{"compound": "ordered Ge0.1Si0.9", "space_group": "#44", "system": "[100]–[001] shear strain: +4.5%", "method": "HSE06@PBE", "calculated energy band gap [eV]": 0.81}
{"compound": "Ag2NbO6Ta", "space_group": "#146", "system": "biaxially strained by +2% in the (11-20) plane", "method": "PBE", "calculated energy band gap [eV]": 1.93}
{"compound": "Hf2NbN3", "space_group": "Immm", "method": "vdW-DF-cx", "calculated energy band gap [eV]": 0.00}
{"compound": "wurtzite CdTe", "space_group": "P63mc", "method": "HSE06", "calculated energy band gap [eV]": 1.64, "experiment": "CdTe (P63mc): band gap = 1.47 eV (film, UV-Vis absorption)"}
{"compound": "MoS6TaW", "space_group": "#156", "system": "+1.5% equibiaxial strain in (0001), other strain components zero", "method": "LDA", "calculated energy band gap [eV]": 0.00}
{"compound": "ScAlN2", "space_group": "R3m", "system": "+1.5% biaxial strain in the (10-10) plane, other dimensions held", "method": "mBJ", "remark": "doubtful: the k-points may have missed a band edge, or a crossing of bands", "calculated energy band gap [eV]": 4.17}
{"compound": "CdO2Sn", "space_group": "#11", "system": "under an applied pressure of 8 GPa", "method": "PBE", "calculated energy band gap [eV]": 0.17}
{"compound": "MgTe6Zn5", "space_group": "#146", "method": "PBE", "calculated energy band gap [eV]": 1.37}
{"compound": "ordered Mg0.5Zn0.5O", "space_group": "#156", "system": "P3m1-ordered, unlike-pair fraction 33%", "method": "HSE06", "calculated energy band gap [eV]": 3.24, "experiment": "Mg0.5Zn0.5O (alloy): band gap = 4.5 eV (film)"}
{"compound": "S5SeSn4Te2", "space_group": "#8", "system": "biaxially strained by +3% in the (010) plane", "method": "PBEsol", "calculated energy band gap [eV]": 0.00}
{"compound": "KLaO6Ru2", "space_group": "#44", "method": "TPSS", "calculated energy band gap [eV]": 0.00}
{"compound": "ordered ZnS0.875Se0.125", "space_group": "#156", "method": "PBEsol", "calculated energy band gap [eV]": 1.71}